Computed values

BEEF-vdW predicts that AlBGa4Ir4 [C2/m] has an enthalpy of formation of -0.38 eV/atom.

PBEsol+D3(BJ) gives AlCaCu2Ga [I-4m2] an enthalpy of formation of -0.27 eV/atom.

r²SCAN predicts that CdO4S [Cmcm] has an enthalpy of formation of -1.53 eV/atom. In experiments on CdO4S (Pmn21), the formation enthalpy is -933.2 kJ/mol (powder, standard thermochemical table).

PET-OMat-S (machine-learned potential) gives InAlS2 [C2/c] an enthalpy of formation of -0.83 eV/atom.